{"formula": "trigonal MgCu₇S₅Se₃", "sg": "P3m1, No. 156", "case": "+1.5% biaxial strain in the (0001) plane", "xc": "PET-MAD-S 1.6 (machine-learned potential)", "volume [Å³ per atom]": 19.1}
{"formula": "tetragonal Mn₃CoSn₄", "sg": "P4/mmm, No. 123", "xc": "PET-OMat-S (machine-learned potential)", "volume [Å³ per atom]": 17.9}
{"formula": "tetragonal Ir₂Ni₄Al₂C", "sg": "P4/mmm, No. 123", "xc": "r2SCAN", "volume [Å³ per atom]": 11.7}
{"formula": "tetragonal VNi₂Ge", "sg": "I4/mmm, No. 139", "xc": "PET-OMat-S (machine-learned potential)", "volume [Å³ per atom]": 12.2}
{"formula": "pseudobrookite MgTi₂O₅", "case": "+1.6% biaxial strain in the (010) plane", "experiment": "unstrained MgTi2O5 (Cmcm): volume 11.37 Å³/atom (diffraction)", "xc": "r2SCAN", "volume [Å³ per atom]": 11.6}
{"formula": "tetragonal CoNi₂Ga", "sg": "P4/mmm, No. 123", "case": "-3% biaxial strain in the (001) plane", "xc": "r2SCAN", "volume [Å³ per atom]": 11.0}
{"formula": "HfTiP", "sg": "P-62m", "case": "+1% uniaxial strain along [11-20]", "xc": "PET-MAD-S 1.6 (machine-learned potential)", "volume [Å³ per atom]": 16.1}
{"formula": "BiSbSe3", "sg": "Pm", "xc": "r2SCAN", "volume [Å³ per atom]": 30.9}
{"formula": "Sr2ZrPbO6", "sg": "C2/m", "xc": "r2SCAN", "volume [Å³ per atom]": 14.3}
{"formula": "PtPdGe2", "sg": "Pmn21", "xc": "PBEsol", "volume [Å³ per atom]": 16.0}
{"formula": "TiZnSn", "sg": "P63/mmc", "xc": "MACE-MPA-0 (machine-learned potential)", "volume [Å³ per atom]": 17.6}
{"formula": "FeSnPb", "sg": "Ima2", "xc": "PBEsol", "volume [Å³ per atom]": 19.6}
{"formula": "fcc Fe", "case": "-0.5% uniaxial strain along [110]", "experiment": "unstrained Fe (Fm-3m): volume 11.58 Å³/atom (diffraction)", "xc": "PBEsol", "volume [Å³ per atom]": 9.9}
{"formula": "monoclinic ZrTi₂GeO₈", "sg": "Cm, No. 8", "case": "at 2.5 GPa", "xc": "PBEsol", "volume [Å³ per atom]": 11.7}
{"formula": "monoclinic Y₅Si₂O₁₂", "sg": "C2/m, No. 12", "xc": "PBEsol", "volume [Å³ per atom]": 12.0}
{"formula": "Nb3Cr8Zn", "sg": "P3m1", "xc": "PBEsol", "volume [Å³ per atom]": 13.2}
{"formula": "Fe4Ga3Si", "sg": "Im-3m", "xc": "PBEsol", "volume [Å³ per atom]": 11.2}
{"formula": "rhombohedral KNaBeGeI₆", "sg": "R3, No. 146", "xc": "HSE06", "volume [Å³ per atom]": 42.9}
{"formula": "C10H3Br2Cl2IN2", "sg": "P1", "case": "at 1 GPa", "experiment": "C10H3Br2Cl2IN2 (P1) at ambient pressure: volume 16.71 Å³/atom (110 K, diffraction)", "xc": "rVV10", "volume [Å³ per atom]": 15.3}
{"formula": "orthorhombic Pb₃CdSe₄", "sg": "Amm2, No. 38", "case": "at 3 GPa", "xc": "rev-vdW-DF2", "volume [Å³ per atom]": 25.8}
{"formula": "RbAuC2", "sg": "P4/mmm", "xc": "rSCAN", "volume [Å³ per atom]": 26.3}
{"formula": "tetragonal Ti₃Pd₅", "sg": "P4/mmm, No. 123", "case": "+1.2% uniaxial strain along [100]", "xc": "PBEsol", "volume [Å³ per atom]": 15.1}
{"formula": "tetragonal AlSe", "sg": "I4/mmm, No. 139", "xc": "MS0", "volume [Å³ per atom]": 20.1}
{"formula": "monoclinic C₂Br₆Zn", "sg": "P2₁/c, No. 14", "case": "at 2 GPa", "xc": "rVV10", "volume [Å³ per atom]": 25.4}
{"formula": "tetragonal Hf₂Ni₂Au", "sg": "P4/mbm, No. 127", "xc": "r2SCAN", "volume [Å³ per atom]": 15.8}
{"formula": "triclinic CsPbInBr₅Cl", "sg": "P1, No. 1", "case": "at 3 GPa", "xc": "r2SCAN", "volume [Å³ per atom]": 30.0}
{"formula": "In3PbBi", "sg": "P21/m", "xc": "r2SCAN", "volume [Å³ per atom]": 29.6}
{"formula": "Ag2SiSe3", "sg": "Cc", "case": "at 3 GPa", "xc": "PBEsol", "volume [Å³ per atom]": 21.2}
{"formula": "monoclinic ordered MgHf₀.₅Zr₀.₅N₂", "sg": "P2/m, No. 10", "case": "-1% biaxial strain in the (001) plane", "xc": "r2SCAN", "volume [Å³ per atom]": 11.2}
{"formula": "orthorhombic Rh₃NiAl₆", "sg": "Amm2, No. 38", "case": "at 4 GPa", "xc": "CHGNet 0.3.0 (machine-learned potential)", "volume [Å³ per atom]": 13.4}
{"formula": "monoclinic MgLaFe", "sg": "C2/m, No. 12", "case": "at 2 GPa", "xc": "PBEsol", "volume [Å³ per atom]": 22.1}
{"formula": "CuFeO2", "sg": "P63/mmc", "case": "spins parallel", "experiment": "CuFeO2 (R-3m): volume 11.41 Å³/atom (diffraction)", "xc": "AM05+U", "remark": "doubtful: it relaxed to a cell whose proportions differ from the given one's by over 8%", "volume [Å³ per atom]": 11.1}